DFT results

[rev-vdW-DF2] red bronze KMo3O9 [C2/m]: Mo spin magnetic moment ms = 0.00 Bohr magnetons
[revTPSS] TiBe12 [I4/mmm]: bulk modulus K = 128 GPa [measured: bulk modulus = 123 GPa]
[revTPSS] ferruccite (sodium tetrafluoroborate) [Cmcm]: computed smallest direct gap = 8.46 eV
[B3LYP] SnP2S6 [R3] (remark: it relaxed far from the starting structure): lattice parameter along the a axis = 6.207 Å, c lattice constant = 32.987 Å [measured: a = 5.999, c = 19.424 Å (layered rhombohedral R3, hexagonal setting)]
[vdW-DF3-opt2] rock-salt nickel oxide (remark: without LO-TO splitting): highest-frequency Γ mode without LO–TO splitting = 356 cm-1 [measured: highest zone-centre phonon = 399 cm⁻¹ (at room temperature, by infrared reflectivity, on a single crystal)]
[r2SCAN+D3] half-Heusler HfCoSb [F-43m]: lattice parameter along the a axis = 6.001 Å [measured: a = 6.038 Å]
[SCAN] orthorhombic palladium diselenide: atomic volume = 23 Å^3/atom [measured: volume = 21.20 Å³/atom (diffraction)]
[RPBE] OsTe2 [Pa-3]: lattice parameter along the a axis = 6.507 Å [measured: a = 6.37 Å (C2 (pyrite type))]
[DD-r2SCANH with spin-orbit coupling] LaSbS2Br2 [P21/c], on the r2SCAN+rVV10 structure: computed Eg = 3.4 eV
[B3LYP] CrB-type niobium monoboride: enthalpy of formation = -0.8 eV/atom
[vdW-DF-cx] BiCuOSe [P4/nmm]: elastic tensor component C33 = 99.0 GPa, elastic tensor component C44 = 34.0 GPa, elastic tensor component C66 = 45.9 GPa
[rev-vdW-DF2] beta-lithium gallate: computed Eg = 3.2 eV [measured: band gap = 5.6 eV (powder, optical band gap)]
[PBE+U] europium iron garnet (Eu3Fe5O12): computed smallest direct gap = 0.11 eV
[LAK] rutile-type nickel fluoride: Ni spin magnetic moment ms = 1.74 Bohr magnetons [measured: ordered moment = 2 μB (rutile, for Ni)]
[PBE0] full-Heusler Ru2TiSn: lattice parameter along the a axis = 6.223 Å
[vdW-DF3-opt2] LuCoC2 [Amm2]: net magnetic moment μ = 0.0 μB per atom